Computed values

We ran DFT-HSE06 on Na2RhCuH6 in #164 and found that its calculated E_gap is 1.8 eV. We ran DFT-HSE06 on C19H15O2P in #2 and found that its calculated E_gap is 3.3 eV. We ran DFT-r2SCAN on Na2AmO3 in #15 and found that its calculated E_gap is 0.5 eV. We ran DFT-HSE06 on Y6Bi2TeSe3 in #12 and found that its calculated E_gap is 0.0 eV. When Tl2TeI6 in #14 is calculated with DFT-HSE06, the calculated E_gap is 2.1 eV. Experiment gives it an optical gap of 1.47 eV (optical). When Ba2PrPaO6 in #14 is calculated with DFT-HSE06 (remark: 4f levels left out), the calculated E_gap is 5.4 eV. We ran DFT-HSE06 on Rb4OCl in #15 and found that its calculated E_gap is 0.0 eV. We ran DFT-r2SCAN on La3ZnIn in #63 and found that its calculated E_gap is 0.0 eV.